First-principles data

GGA-PBEsol run on Ga₇P₆Sb [Cm] finished: E_form = -0.34 eV per atom
PBEsol+DMFT run on Ca₂MnS₃ (calcium manganese sulfide) [C2/m], at 6 GPa finished: calculated E_gap = 2.15 eV
r²SCAN run on Au₄CuIn intermetallic [F4̄3m] finished: N(E) within ~0.2 eV of EF = 0.351 states/eV per atom
r2SCAN-L run on Pt₂MoS₆ (platinum molybdenum sulfide) [C2/m] finished: magnetic moment per atom = 0.22 Bohr magnetons per atom
DFT-LDA run on MoSeTe [P3̄m1] (remark: doubtful: it includes the strain energy of another functional's geometry) finished: E_form = -0.44 eV per atom
r²SCAN run on ordered In₀.₅Ga₀.₅Bi [C2/m] finished: shortest In–X distance (X in the first shell) = 2.829 angstrom, d_max from In to its first coordination shell = 3.887 angstrom
r²SCAN run on NiAs-type IrSn [P63/mmc], +1.5% biaxial strain in the (11-20) plane finished: atomic volume = 19.7 Å³/atom [measured: unstrained IrSn (P63/mmc): volume 19.05 Å³/atom (diffraction)]
OFR2 run on CaMnF6 [Fm-3m] (remark: doubtful) finished: harmonic mean of the directional hole effective masses = 5.518 m0
r²SCAN run on Ca2Pd4As3Sb [P-4m2] finished: N(E) within ~0.2 eV of EF = 0.467 states/eV per atom
v2-sregTM run on ordered Cd₀.₇₅Hg₀.₂₅S [Amm2], +1.5% biaxial strain parallel to (010), zero out-of-plane strain finished: calculated E_gap = 0.89 eV
PBEsol+SOC run on GdCuF6 [R-3m], on the lattice of LaCuF6 (remark: doubtful) finished: conduction-band effective mass = 1.08 m0
MS-PBEl run on Sn₂Al₃IrScY₂ [Amm2] (remark: doubtful: it includes the strain energy of another functional's geometry) finished: E_form = -0.81 eV per atom
AM05 run on Li5BiO5 [C2/m] finished: conduction-band effective mass = 0.55 m0
HSE run on chalcopyrite CdSiAs₂ [I4̄2d], at 2 GPa finished: calculated E_gap = 1.68 eV [measured: CdSiAs2 (chalcopyrite, I-42d) at ambient pressure: band gap 1.51 eV]
GGA-PBEsol run on NbNi₂ intermetallic [Immm] finished: N(E) within ~0.2 eV of EF = 0.730 states/eV per atom, mean Fermi speed = 3.954 10⁵ m/s, Voigt–Reuss–Hill shear modulus = 68.19 GPa, modulus of elasticity (Hill average) = 185.4 GPa, Poisson's ratio (Voigt–Reuss–Hill average) = 0.359, polycrystalline P-wave velocity = 5.804 km/s
GGA-PBEsol run on AlB2-type NbB₂ [P6/mmm] finished: lowest zone-center optical phonon frequency (negative if imaginary) = 437.8 cm⁻¹
SevenNet-l3i5 (machine-learned potential) run on Tl2TeO2F4 [I4/m] (remark: without LO-TO splitting) finished: highest-frequency Γ mode without LO–TO splitting = 737 cm⁻¹
r²SCAN run on La₂Pt₄InSi₃ (lanthanum platinum indium silicide) [P4̄m2], under biaxial strain of +2% in the (001) plane finished: atomic volume = 19.6 Å³/atom
HSE run on LaAu₂Li₂ intermetallic [I4/mmm], under biaxial strain of +1.6% in the (001) plane finished: atomic volume = 21.5 Å³/atom
GGA-PBEsol run on CdSnZn₂Te₄ (cadmium tin zinc telluride) [I4̄], under biaxial strain of +0.75% in the (001) plane finished: calculated E_gap = 0.27 eV
HSE run on tetragonal NbKO₃ finished: E_form = -2.65 eV per atom [measured: NbKO3 (orthorhombic perovskite, Amm2): formation enthalpy -1336 kJ/mol (powder, 298 K, oxide melt solution calorimetry with thermochemical cycle)]
PET-MAD-S 1.6+D3(BJ) (machine-learned potential) run on As2SO2 [C2], +3% biaxial strain in the (001) plane finished: atomic volume = 20.3 Å³/atom
r²SCAN run on NbGe [Immm], -1.5% uniaxial strain along [100] finished: cell parameter a = 3.377 angstrom, length of lattice vector b = 5.212 angstrom, unit-cell edge length c = 7.948 angstrom, ρ_calc = 7.861 g/cm³, average distance from each atom to its closest neighbor = 2.578 angstrom, shortest Ge–X distance (X in the first shell) = 2.479 angstrom
SCAN run on ZrNb₂MoS₈ (zirconium niobium molybdenum sulfide) [P3m1] finished: N(E) within ~0.4 eV of EF = 0.416 states/eV per atom
r²SCAN run on Mn₂Zr₂CSn₂ [I4/mmm], at the lattice parameters of Mn₂Zr₂CGe₂ finished: N(E) within ~0.2 eV of EF = 0.347 states/eV per atom, near-EF spin polarization = 13.35 %, maximum spin magnetic moment on a single atom = 2.899 Bohr magnetons
SG4 run on TaAu6Ni2 [C2/m] finished: N(E) within ~0.2 eV of EF = 0.409 states/eV per atom
PET-OMat-S (machine-learned potential) run on Ca2MgCu2 [Immm] (remark: without LO-TO splitting) finished: highest-frequency Γ mode without LO–TO splitting = 219 cm⁻¹
r2SCAN+D3(BJ) run on ordered SnPtS₃Te₀.₅Se₀.₅ [P1] (remark: doubtful) finished: conduction-band effective mass = 0.32 m0
BEEF-vdW run on NbS [P-6m2], +1% biaxial strain in the (10-10) plane finished: N(E) within ~0.2 eV of EF = 0.665 states/eV per atom, mean Fermi speed = 5.412 10⁵ m/s, ΔE vs. the undeformed cell = 3.168 meV/atom, mean in-plane stress (negative in compression) = 3.319 GPa
r2SCAN+rVV10 run on TaPd2Al [P63/mmc] finished: N(E) within ~0.2 eV of EF = 0.590 states/eV per atom
DFT-LDA run on Ga₂CuPS₂ [I4̄m2] finished: calculated smallest direct gap = 0.341 eV
HSE run on wolframite-type WZnO₄, at 5 GPa finished: cell parameter a = 4.655 angstrom, length of lattice vector b = 5.670 angstrom, unit-cell edge length c = 4.897 angstrom, ρ_calc = 8.048 g/cm³, average distance from each atom to its closest neighbor = 1.862 angstrom, shortest Zn–X distance (X in the first shell) = 2.024 angstrom [measured: WZnO4 (P2/c): a = 4.699, b = 5.729, c = 4.937 Å (single crystal, 293 K, single-crystal X-ray diffraction, on the paper's own axes); WZnO4 (sanmartinite (wolframite type), P2/c) at ambient pressure: density 7.872 g/cm³ (298 K, X-ray density, X-ray diffraction)]